We ran DFT-r2SCAN on Mo3C2 (Pnnm) and found that its B0 is 312 GPa.
When Ti9Ge7 (No. 149) is calculated with DFT-PBEsol, the B0 is 132 GPa.
We ran DFT-r2SCAN on In2Ga3O7 (No. 12) and found that its B0 is 163 GPa.
We ran DFT-r2SCAN on BaSrSn (No. 62) and found that its B0 is 26 GPa.
We ran DFT-r2SCAN on MgInAlS4 (R3m) and found that its B0 is 29 GPa.
We ran r2SCAN+U on Ba2Fe2GeO7 (No. 4) and found that its B0 is 83 GPa.
We ran DFT-r2SCAN on Ag2Zn2GeSiTe6 (No. 1) and found that its B0 is 30 GPa.
When Li3ScTi4Co2Ni3Ge5 (C2) is calculated with r2SCAN+rVV10, the B0 is 146 GPa.
We ran DFT-r2SCAN on Mg3SiB4 (No. 187) and found that its B0 is 121 GPa.
We ran DFT-r2SCAN on Ta5Ge3 (I4/mcm) and found that its B0 is 215 GPa.
We ran r2SCAN+rVV10 on MgNb2O4 (No. 51) and found that its B0 is 179 GPa.
When CaYZnGaAs2O2 (No. 160) is calculated with r2SCAN+rVV10, the B0 is 70 GPa.
When RbH (Fm-3m) is measured, the bulk modulus is 10 GPa (powder, high-pressure X-ray diffraction). We ran DFT-r2SCAN on rubidium hydride (RbH) (No. 194) and found that its B0 is 12 GPa.
We ran DFT-r2SCAN on YWB4 (P6/mmm) and found that its B0 is 242 GPa.
When Li2MgCrRe2B6P12 (No. 8) is calculated with DFT-r2SCAN, the B0 is 124 GPa.
When BAsO3 (No. 33) is calculated with DFT-r2SCAN, the B0 is 12 GPa.
We ran DFT-r2SCAN on Ru2GeSi (P21) and found that its B0 is 202 GPa.
When Nb2MoSe (No. 129) is calculated with DFT-PBEsol, the B0 is 86 GPa.
When Y2NCl2 (No. 164) is calculated with r2SCAN+D4, the B0 is 41 GPa.
When Ba3AuSn33 (No. 160) is calculated with DFT-r2SCAN, the B0 is 35 GPa.
We ran r2SCAN+rVV10 on ZnInNS (No. 31) and found that its B0 is 108 GPa.
We ran DFT-r2SCAN on Y2ScCS2 (No. 194) and found that its B0 is 105 GPa.
When Ba4Bi2N (No. 139) is calculated with r2SCAN+rVV10, the B0 is 35 GPa.
When MgMnS2 (No. 115) is calculated with DFT-r2SCAN, the B0 is 60 GPa.
We ran DFT-r2SCAN on Tc5Si3 (No. 140) and found that its B0 is 282 GPa.
We ran DFT-r2SCAN on LiAu7 (No. 225) and found that its B0 is 134 GPa.
In the lab, CaGeO3 (orthorhombic perovskite, Pnma) shows a bulk modulus of 194 GPa (single crystal, high-pressure single-crystal X-ray diffraction). We ran DFT-r2SCAN on calcium metagermanate (CaGeO3) (No. 148) and found that its B0 is 159 GPa.
We ran r2SCAN+rVV10 on BaAgCuAlSe4 (No. 82) and found that its B0 is 53 GPa.
When Ag2Hg (Immm) is calculated with r2SCAN+rVV10, the B0 is 98 GPa.
When Ba3Se4 (No. 12) is calculated with r2SCAN+rVV10, the B0 is 36 GPa.
We ran r2SCAN+rVV10 on Be2GeTe3 (No. 160) and found that its B0 is 53 GPa.
When Zr3B4S (No. 187) is calculated with DFT-r2SCAN, the B0 is 211 GPa.